| Crystal | Symmetry | Case | Theory | Remark | Result | experimental value |
|---|---|---|---|---|---|---|
| BaMn2NP | Cmcm | - | mBEEF | not the ground state; doubtful: the result may owe much to the strain of another method's geometry | magnetization M 1.07 Bohr magnetons per atom | - |
| C18H10Br2N2O4 | P2_1/c | - | rVV10 | - | V/N 11.0 Å^3/atom | volume 11.17 Å³/atom (298 K, diffraction) |
| Ti3NbC2N2 | R3m | - | PET-OMat-S (machine-learned potential) | - | V/N 10.3 Å^3/atom | - |
| Al5As3Se3 | Pmm2 | at 2 GPa | mBJ | doubtful | CBM effective mass 0.37 m₀ | - |
| LiSr2AgP2 | Pmma | - | r²SCAN | - | energy per atom referenced to the P-6m2 atomic arrangement 0.413 meV atom⁻¹ | - |
| C4H8N2O2Se | P-1 | -1.5% uniaxial strain along [010] | DFT-LDA | doubtful | CBM effective mass 3.54 m₀ | - |
| RuZr2N | Immm | - | r²SCAN | - | near-Fermi-level density of states (DOS, window half-width ≈ 0.2 eV) 0.908 states/eV per atom; Fermi velocity averaged over the Fermi surface 2.649 10⁵ m/s | - |
| bismuth oxytelluride (Bi2O2Te) | I4/mmm | - | HSE | doubtful | calculated min. direct gap 1.718 eV | - |
| ordered Ga0.2In0.6Al0.2N | Imm2 | - | HSE | - | calculated min. direct gap 1.357 eV; direction-averaged hole mass mh (harmonic mean) 0.362 m₀; VRH shear modulus G 76.81 GPa; Hill-averaged Young's modulus 199.5 GPa; Poisson's ratio (Voigt–Reuss–Hill average) 0.299; calculated Vickers hardness (empirical relation) 11.60 GPa | - |
| V5W3 | P4/mmm | - | OFR2 | - | calculated Eg 0.00 eV | - |
| Co3Pt8 | C2/m | on the lattice of Co3Ni8 | PBEsol+DMFT | - | largest lasting magnetic moment of any d shell in the paramagnetic regime 0.510 μ_B; maximum equal-time d-shell moment 1.461 μ_B; quasiparticle mass renormalization 1.385 | - |
| Mn5Si3 | P6_3/mcm | +1% biaxial strain in the (0001) plane, other dimensions held | GGA-PBEsol | - | energy difference ΔE with respect to the unstrained lattice 3.807 meV atom⁻¹; ⟨σ∥⟩ (tension positive) 5.913 GPa | - |
| zirconium germanate (ZrGeO4) | Cm | on the lattice of TiGeO4 | HSE | - | calculated Eg 5.33 eV | - |
| zinc-blende beryllium selenide | - | - | GGA-PBEsol | - | direction-averaged hole mass mh (harmonic mean) 0.350 m₀ | - |
| Mn2AlSi | I4/mmm | spins alternating (100) planes | r²SCAN | - | near-Fermi-level density of states (DOS, window half-width ≈ 0.4 eV) 0.481 states/eV per atom; largest local magnetic moment (spin contribution) 3.157 μ_B; energy relative to the FM-initialized state -1.77 meV per Mn atom | - |
| CO2 | C2/c | at 1.5 GPa | r²SCAN+D3(BJ) | - | a 5.834 angstrom; lattice parameter b 5.892 angstrom; mass per unit volume 1.832 g/cc; ⟨dNN⟩ 1.159 angstrom; minimum first-shell coordination distance d_min of C 1.159 angstrom; maximum first-shell bond length around carbon 1.159 angstrom | CO2 (solid, Pa-3) at ambient pressure: density 1.56 g/cm³ (solid) |
| Fe5Co6Ga | Cmmm | - | GGA-PBEsol | - | a 3.973 angstrom; lattice parameter b 11.94 angstrom; c-axis lattice parameter 5.606 angstrom; mass per unit volume 8.775 g/cc; ⟨dNN⟩ 2.413 angstrom; minimum first-shell coordination distance d_min of Fe 2.401 angstrom | - |
| PbSnS2 | Amm2 | - | r²SCAN+rVV10 | - | CBM effective mass 0.22 m₀ | - |
| AgNiRhCl6 | P-31m | - | vdW-DF-cx | doubtful: it includes the strain energy of another functional's geometry | enthalpy of formation -0.86 eV per atom | - |
| Zr2TiCo2Si3 | Cmc21 | +2% biaxial strain in the (001) plane | AM05 | - | calculated Eg 0.00 eV | - |
| WSi3C4 | R3m | - | GGA-PBEsol | - | near-Fermi-level density of states (DOS, window half-width ≈ 0.2 eV) 0.224 states/eV per atom | - |
| Fe4CoPd3 | P4/mmm | - | vdW-DF-cx | - | near-Fermi-level density of states (DOS, window half-width ≈ 0.2 eV) 0.826 states/eV per atom; degree of spin polarisation around EF -64.50 %; largest local magnetic moment (spin contribution) 2.953 μ_B | - |
| BiSb | R3m | - | vdW-DF-C09 | - | V/N 33.0 Å^3/atom | - |
| TiFe6Ge4Si2 | P6/mmm | - | HSE | - | degree of spin polarisation around EF 3.72 % | - |
| Ti2MnIr2PdAl2 | P-4m2 | +0.8% biaxial strain in the (001) plane | r²SCAN | doubtful | energy difference ΔE with respect to the unstrained lattice 1.118 meV atom⁻¹ | - |
| Pb7S3Se3Te | R3m | -1% biaxial strain in the (0001) plane | r²SCAN | - | strain perpendicular to the (0001) plane 1.056 % | - |
| In6Ga2N | Fm-3m | - | MACE-MPA-0 (machine-learned potential) | - | lowest ω_opt(Γ) (< 0 if imaginary) -29.72 cm⁻¹ | - |
| SrCaCuO2F2 | Cmcm | - | r²SCAN | - | calculated Eg 0.00 eV | - |
| gadolinium dicarbide (GdC2) | C2/c | - | rMS-RPBEl | - | magnetization M 2.32 Bohr magnetons per atom | - |
| Rb2HCl | P4/mmm | - | DFT-LDA | - | c13 4.02 GPa; c33 44.04 GPa; c44 4.26 GPa; Poisson's ratio (Voigt–Reuss–Hill average) 0.288; polycrystalline longitudinal sound velocity 3.243 km/s; speed of sound (shear waves, polycrystal) 1.768 km/s | - |
| La2Pd4P3 | I-4m2 | - | r²SCAN | - | V/N 18.9 Å^3/atom | - |
| C4MnNS5 | C2/c | - | DFT-LDA | - | CBM effective mass 2.09 m₀ | - |